Computed values

- CaSn2Sb (P4/mmm), -1.5% biaxial strain in the (001) plane: r2SCAN density of electronic states g(E) within roughly 0.2 eV on either side of the Fermi level 0.482 states/eV per atom, mean in-plane stress (negative in compression) -1.391 GPa
- Sr2CaI6 (P-62m): LDA ΔHf -2.03 eV atom⁻¹
- MgCdZnSe3 (P1, No. 1): PBEsol low-frequency dielectric constant 9.4
- LaCu2Si3 (P6/mmm): PBEsol average volume per atom 15.8 Å³/atom
- Pb5S2Se2Te (R3m, No. 160), uniaxial strain ε = +1% along [0001]: r2SCAN (remark: without LO-TO splitting) highest-frequency Γ mode without LO–TO splitting 221 1/cm
- Cd5ZnS4Se2 (Pmm2): r2SCAN low-frequency dielectric constant 9.5
- MgRuNi2C (P4/mmm, No. 123): SCAN (remark: doubtful: it includes the strain energy of another functional's geometry) ΔHf -0.13 eV atom⁻¹
- Zr2VFe3 (R-3m, No. 166), P = 12 GPa: optB88-vdW+SOC total magnetic moment per atom 0.36 μB/atom
- FeCo4Ge3 (P4/mmm): PBEsol total magnetic moment per atom 0.85 μB/atom
- ZnMnSn (P4/nmm, No. 129): r2SCAN (remark: not the ground state) density of electronic states g(E) within roughly 0.2 eV on either side of the Fermi level 0.482 states/eV per atom, spin polarisation of the electronic states near the Fermi level -37.94 %, largest on-site spin moment 3.708 μB
- Rb6OTe2 (P-3m1, No. 164): r2SCAN lowest zone-centre optic mode frequency (negative when imaginary) 26.22 1/cm, average ε∞ 3.706, long-wavelength refractive index n∞ averaged over polarisation directions 1.925
- BaIn4Ge2Si (P4/mmm, No. 123), in the unit cell of BaMg4Ge2Si: HSE06 density of electronic states g(E) within roughly 0.2 eV on either side of the Fermi level 0.567 states/eV per atom
- Cd3SSe2 (Imm2): r2SCAN average volume per atom 27.6 Å³/atom
- BeCd3S4 (P-43m, No. 215), under biaxial strain of -0.5% in the (001) plane: BLYP+D3(BJ) lowest zone-centre optic mode frequency (negative when imaginary) 50.45 1/cm, average ε∞ 5.976, long-wavelength refractive index n∞ averaged over polarisation directions 2.445, birefringence (ne − no) 0.009
- InGa2BP4 (Cm, No. 8): HSE06 calculated band gap 1.39 eV
- MgInGa4O8 (F-43m): MACE-MPA-0 (machine-learned potential) B0 141 GPa
- BaAu2P4 (I4/mmm, No. 139): vdW-DF-cx average volume per atom 21.8 Å³/atom [observed: BaAu2P4 (Fddd): volume 22.54 Å³/atom (293 K, diffraction)]
- AuSn (P6/mmm, No. 191): HSE06 (remark: doubtful: it relaxed to a cell whose proportions differ from the given one's by over 8%) density of electronic states g(E) within roughly 0.2 eV on either side of the Fermi level 0.345 states/eV per atom
- HfZr3Mo6Cr2 (R3m, No. 160): MACE-MPA-0 (machine-learned potential) ΔHf -0.11 eV atom⁻¹
- NaCdP (F-43m, No. 216), in the unit cell of NaCdAs: HSE06 calculated minimum direct band gap 0.546 eV
- LaAuGa6 (P4/mmm, No. 123), under biaxial strain of -1% in the (100) plane: PBEsol lowest zone-centre optic mode frequency (negative when imaginary) 43.87 1/cm
- InGa3SbAs3 (Amm2), at 2 GPa: M06 calculated minimum direct band gap 1.278 eV
- In7As2Bi5 (R3m), on the lattice of In7As2Sb5: r2SCAN average nearest-neighbor distance ⟨dNN⟩ 2.747 Å, average Bi-site bond length (4 nearest neighbors) 2.831 Å
- rutile GeO2 (P42/mnm), +2% uniaxial strain along [110]: r2SCAN-L strain energy 4.249 meV per atom, uniaxial normal stress (compression negative) 7.780 GPa